Simulation summary

Calculations on Ir6LiAl5 (Cmmm) with r2SCAN yield a volume of 13.2 Å³ per atom.
With PBEsol, we obtain for La4AsTe7 (P-4m2) a volume of 29.8 Å³ per atom.
Calculations on L12 trinickel silicide (biaxially strained by +1% in the (110) plane) with MACE-MPA-0 (machine-learned potential) yield a volume of 10.9 Å³ per atom.
Experiment gives unstrained AuCu (P4/mmm) a volume of 14.39 Å³/atom (diffraction). Calculations on L10 AuCu (P4/mmm) (+0.8% uniaxial strain along [110]) with EAM (force field) (remark: doubtful: it relaxed to a cell whose proportions differ from the given one's by over 8%) yield a volume of 14.1 Å³ per atom.
Calculations on BaLi4Y4 (I4/mmm) with PBEsol yield a volume of 29.2 Å³ per atom.
Calculations on MgIrAgIn (P42/mmc) with MACE-MPA-0 (machine-learned potential) yield a volume of 17.4 Å³ per atom.
Calculations on SrTeF6 (C2/m) with PBEsol yield a volume of 22.6 Å³ per atom.
Calculations on tetragonal CrNb3 (P4/mmm) with HSE06 yield a volume of 16.2 Å³ per atom.